{"compound": "SrZr2O5", "space_group": "Cmmm", "method": "r2SCAN", "calculated least direct gap [eV]": 3.79}
{"compound": "yttrium magnesium molybdenum oxide Y2MgMoO6", "space_group": "P21/c, monoclinic", "method": "r2SCAN", "formation energy [eV/atom]": -3.14}
{"compound": "lanthanum ytterbium telluride La2Yb2Te5", "space_group": "Pmc21, orthorhombic", "method": "r²SCAN+rVV10", "formation energy [eV/atom]": -1.85}
{"compound": "lithium bismuth sulfide LiBiS2", "space_group": "R-3m, rhombohedral", "method": "HSE06 with spin-orbit coupling", "calculated band gap [eV]": 1.23}
{"compound": "MgBe8C3N2", "space_group": "I-4m2, tetragonal", "system": "(0 0 1)-oriented surface", "method": "r2SCAN", "work function [eV]": 2.94}
{"compound": "iron molybdenum oxide Fe2MoO6", "space_group": "Cmc21, orthorhombic", "method": "r²SCAN+U", "magnetisation with spins free to turn [T]": 0.00, "net moment per magnetic atom with spins free to turn [μB]": 0.00}
{"compound": "palladium silver silicide Pd5Ag2Si3", "space_group": "Cm, monoclinic", "method": "r2SCAN", "formation energy [eV/atom]": -0.47}
{"compound": "Ni3BBrO8", "space_group": "R-3m", "method": "r²SCAN+U", "formation energy [eV/atom]": -0.79}
{"compound": "barium zinc oxide BaZn4O5", "space_group": "Pmn21, orthorhombic", "method": "r2SCAN", "density [g/cm³]": 6.23, "energy above competing phases [meV/atom]": 36, "cohesive energy [eV/atom]": 4.06}
{"compound": "Al2CO5", "space_group": "P-1", "method": "HSE06+D3", "calculated least direct gap [eV]": 7.34, "density [g/cm³]": 2.73}
{"compound": "gallium aluminum oxide Ga3AlO6", "space_group": "P21/c, monoclinic", "method": "r2SCAN", "formation energy [eV/atom]": -2.39}
{"compound": "Cr2InSi", "space_group": "P-1", "method": "r2SCAN", "formation energy [eV/atom]": -0.10}
{"compound": "magnesium cadmium oxide Mg3Cd2O5", "space_group": "P2/m, monoclinic", "method": "r2SCAN", "volume [Å³/atom]": 11.1}
{"compound": "Co-Ni-Pd-Cu compound CoNiPd2Cu", "space_group": "I4mm, tetragonal", "method": "r2SCAN", "bulk modulus [GPa]": 185}
{"compound": "cobalt palladium zirconium oxide CoPd2ZrO6", "space_group": "P-1, triclinic", "method": "r²SCAN+U", "formation energy [eV/atom]": -1.70}
{"compound": "scandium indium selenide Sc3InSe4", "space_group": "P4/mmm, tetragonal", "method": "r²SCAN+rVV10", "remark": "the magnetic order is undecided", "magnetic moment [μB/atom]": 0.00}
{"compound": "calcium bismuth zirconium sulfide CaBi2ZrS6", "space_group": "P-3m1, trigonal", "method": "r2SCAN", "magnetic moment [μB/atom]": 0.00}
{"compound": "Ti2AsF", "space_group": "Pc, monoclinic", "method": "r²SCAN+rVV10", "remark": "the magnetic order is undecided", "largest atomic moment [μB]": 0.70, "magnetisation [T]": 0.07, "size of the spin polarisation at Fermi level [%]": 1, "lead of parallel spins over the best other order [meV per magnetic atom]": 0.0}
{"compound": "tantalum molybdenum oxide TaMoO", "space_group": "P21/c, monoclinic", "method": "r2SCAN", "density [g/cm³]": 11.28, "energy above competing phases [meV/atom]": 121, "cohesive energy [eV/atom]": 6.90, "states at Fermi level [per eV per atom]": 0.37}
{"compound": "yttrium iridium oxide Y2IrO5", "space_group": "P-1, triclinic", "method": "r2SCAN", "formation energy [eV/atom]": -2.67}
{"compound": "cobalt tin fluoride CoSnF4", "space_group": "Pna21, orthorhombic", "method": "r²SCAN+U+rVV10", "largest atomic moment [μB]": 2.62, "magnetisation [T]": 0.00, "lead of parallel spins over the best other order [meV per magnetic atom]": -11}
{"compound": "MgSe", "space_group": "Fddd", "system": "no spin", "observed": "MgSe (phase not stated): formation enthalpy -65.2 kcal/mol (298 K)", "method": "r2SCAN", "formation energy [eV/atom]": -1.33}
{"compound": "Ga2AlSbTe6", "space_group": "P1, triclinic", "method": "r²SCAN+rVV10", "density [g/cm³]": 5.39, "energy above competing phases [meV/atom]": 26, "cohesive energy [eV/atom]": 3.09}
{"compound": "scandium niobium vanadium nitride Sc2Nb3VN6", "space_group": "P63/mcm, hexagonal", "system": "double counting: following, bands: pbesol, kelvin: 600", "method": "PBEsol+DMFT at 600 K", "magnetic ions' share of the states at the poorer edge of the gap by DMFT, taken as 0 if there is no gap or a wide band sets it [%]": 0.00}
{"compound": "FeVO4", "space_group": "Cc", "observed": "FeVO4 (P-1): ordered moment 4.51 μB (for Fe, the largest of three sites, along the ellipse's major axis, at 2 K, by neutron diffraction)", "method": "r²SCAN+U", "largest atomic moment [μB]": 3.89, "magnetisation [T]": 0.00, "lead of parallel spins over the best other order [meV per magnetic atom]": -110}
{"compound": "chromium oxide Cr3O5", "space_group": "C2/c, monoclinic", "method": "r²SCAN+U", "density [g/cm³]": 4.96, "states at Fermi level [per eV per atom]": 0.139}
{"compound": "terbium iron silicide Tb3Fe2Si3", "space_group": "Cmcm, orthorhombic", "method": "r2SCAN", "formation energy [eV/atom]": -0.64}
{"compound": "Mn2FeNi9", "space_group": "P-3m1", "system": "transition: Curie", "method": "r²SCAN linear response, Monte Carlo", "Curie temperature by linear response [K]": 1703}
{"compound": "VNiSi2", "space_group": "P21", "method": "r2SCAN", "volume [Å³/atom]": 12.1}
{"compound": "Pb2InSbTe4", "space_group": "R-3m, rhombohedral", "method": "r²SCAN+rVV10", "magnetic moment [μB/atom]": 0.00}
{"compound": "B2O3 (boric oxide)", "space_group": "Cc, monoclinic", "observed": "B2O3 (amorphous): optical gap 7.2 eV", "method": "HSE06", "calculated band gap [eV]": 9.78}
{"compound": "Rb2CrCl5·H2O", "space_group": "Pnma, orthorhombic", "method": "a test of r²SCAN+U's magnetic order (no splitting calculated)", "remark": "not an altermagnet, but too close in energy to one to be ranked", "mean altermagnetic splitting in HSE06 [eV]": 0.000}